Cr$_{2}$MnFe intermetallic in P4/mmm; PET-OMat-S (machine-learned potential); lowest zone-centre optic mode frequency (negative when imaginary): 119.3 1/cm
CuAu-ordered Ga$_{0.5}$Al$_{0.5}$As; PET-MAD-S 1.6 (machine-learned potential); volume: 22.9 Å^3/atom
NaCl-type scandium monobismuthide, uniaxial strain ∥ [111]: +1%; PBEsol; lattice constant a: 5.947 Å; theoretical density: 8.020 g/cc; ⟨d$_{NN}$⟩: 2.974 Å; smallest first-neighbour distance of bismuth: 2.974 Å; maximum first-shell Bi–neighbour separation r$_{max}$: 2.974 Å; ⟨ε$_{⊥}$⟩: -0.340 % [measured: unstrained ScBi (NaCl type, Fm-3m): a = 5.95 Å]
WO$_{2}$Te in P4/mmm; PBE; volume: 20.0 Å^3/atom
ordered Ni$_{3}$Ge$_{0.5}$Si$_{0.5}$ in P4/mmm, +1% (001) biaxial strain; PBEsol; calculated band gap: 0.00 eV
Zr2GeSiO8 in C2/m; LDA; hole effective mass m$_{h}$* harmonically averaged over directions: 1.696 m_e
ordered InP$_{0.5}$Sb$_{0.5}$ in R3m, using the In$_{2}$PAs cell parameters; SevenNet-l3i5 (machine-learned potential) (remark: without LO-TO splitting); highest optical phonon frequency at Γ: 334 1/cm
TiSiC$_{2}$ in P3m1; PBE; formation enthalpy: -0.14 eV atom⁻¹
Li2TaNbO6 in C2, +1.5% biaxial strain in the (001) plane; r2SCAN; calculated smallest direct gap: 4.253 eV
ordered In$_{0.5}$Ga$_{0.5}$P$_{0.5}$Sb$_{0.5}$ in Pmm2, +2% (001) biaxial strain; r2SCAN; energy difference ΔE with respect to the unstrained lattice: 6.030 meV per atom; mean biaxial stress (tension positive): 1.748 GPa
indium pyrosilicate (In$_{2}$Si$_{2}$O$_{7}$) in C2/m, using the In$_{2}$Ge$_{2}$O$_{7}$ cell parameters; PBE0@PBE; calculated smallest direct gap: 4.397 eV
ordered AgAlSe$_{0.5}$S$_{1.5}$ in C2, (001)-plane biaxial strain: +3%, cell clamped out of plane; HSE06@PBE; calculated band gap: 2.63 eV
NiCu$_{4}$ intermetallic in C2/m, -1% (100) biaxial strain; r2SCAN; DOS within ~0.2 eV of E$_{F}$: 0.407 states/eV per atom
NiAg$_{2}$Cu$_{4}$ intermetallic in I4mm, P = 12 GPa; PBEsol; lattice constant a: 2.711 Å; lattice parameter c: 22.68 Å; theoretical density: 10.53 g/cc; ⟨d$_{NN}$⟩: 2.454 Å; smallest first-neighbour distance of nickel: 2.380 Å; maximum first-shell Ni–neighbour separation r$_{max}$: 2.381 Å
Sn2ZnTe3 in P-3m1; PBE (remark: doubtful); DOS within ~0.2 eV of E$_{F}$: 0.214 states/eV per atom
B-phase vanadium(IV) oxide; r2SCAN; DOS within ~0.4 eV of E$_{F}$: 0.350 states/eV per atom; degree of spin polarisation around E$_{F}$: 99.98 %; maximum spin magnetic moment on a single atom: 0.952 Bohr magnetons
ordered Hf$_{0.5}$Zr$_{0.5}$ in P$\bar{6}$m2, P = 3 GPa; r2SCAN; DOS within ~0.2 eV of E$_{F}$: 0.745 states/eV per atom; mean magnitude of the group velocity on the Fermi surface: 3.707 10⁵ m/s
zinc-blende gallium monophosphide in F$\bar{4}$3m, uniaxial strain ∥ [110]: -2%; GFN1-xTB (tight binding); lowest zone-centre optic mode frequency (negative when imaginary): 301.1 1/cm
tin magnesium oxide (SnMgO$_{2}$), 2D form, uniaxial strain of -3% parallel to the shortest primitive vector; r2SCAN (remark: doubtful); VBM depth below vacuum: 3.52 eV
ordered Ge$_{0.5}$Sn$_{0.5}$SSe, 2D form, uniaxial strain of +1.2% parallel to the shortest primitive vector; r2SCAN; lattice constant a: 3.683 Å; unit-cell parameter b: 6.279 Å; ⟨d$_{NN}$⟩: 2.500 Å; vertical distance between the top and bottom atoms: 3.099 Å; smallest first-neighbour distance of sulfur: 2.405 Å; maximum first-shell S–neighbour separation r$_{max}$: 2.580 Å
platinum nickel germanide (PtNiGe) in Pm, uniaxial strain ∥ [001]: +1%; PBEsol; lattice constant a: 6.278 Å; unit-cell parameter b: 3.447 Å; lattice parameter c: 6.445 Å; theoretical density: 13.29 g/cc; ⟨d$_{NN}$⟩: 2.382 Å; smallest first-neighbour distance of platinum: 2.414 Å
NbSi$_{2}$C$_{3}$ in P3m1, (11$\bar{2}$0)-plane biaxial strain: -3.6%, cell clamped out of plane; PBE; calculated band gap: 0.00 eV
1T-HfSe2 in P-3m1, +2.4% shear strain between [11-20] and [0001]; PBE+D3(BJ); ⟨d$_{NN}$⟩: 2.667 Å; smallest first-neighbour distance of selenium: 2.667 Å; maximum first-shell Se–neighbour separation r$_{max}$: 2.671 Å
SnZn5S6 in P3m1; PBE; hole effective mass m$_{h}$* harmonically averaged over directions: 0.555 m_e
Hf2ZrSiO8 in Pmm2; PBE (remark: doubtful: it includes the strain energy of another functional's geometry); formation enthalpy: -2.98 eV atom⁻¹
ordered GeS$_{0.25}$Se$_{0.75}$ in P2$_{1}$; rev-vdW-DF2; hole effective mass m$_{h}$* harmonically averaged over directions: 0.427 m_e
CuCoPtNi intermetallic in Pmmm; PBEsol (remark: doubtful: it includes the strain energy of another functional's geometry); formation enthalpy: 0.02 eV atom⁻¹
rock-salt NbC in Fm-3m, -0.8% biaxial strain in the (001) plane; PBEsol; lowest zone-centre optic mode frequency (negative when imaginary): 532.5 1/cm
WGeSiO$_{6}$ in P2, -1.6% (010) biaxial strain; rev-vdW-DF2; maximum first-shell Si–neighbour separation r$_{max}$: 1.677 Å; ε$_{⊥}$ (normal to the (010) plane): 1.981 %
ordered PbMo$_{0.5}$W$_{0.5}$O$_{4}$ in I$\bar{4}$, uniaxial strain ∥ [110]: -3%; LDA; calculated smallest direct gap: 2.697 eV
manganese monotelluride (MnTe) in P6$_{3}$/mmc, -1% (0001) biaxial strain; AM05; volume: 21.2 Å^3/atom [measured: unstrained MnTe (Fm-3m): volume = 26.73 Å³/atom (diffraction)]
B2 cobalt monoaluminide, using the CoFe cell parameters; SCAN (remark: doubtful); degree of spin polarisation around E$_{F}$: 64.34 %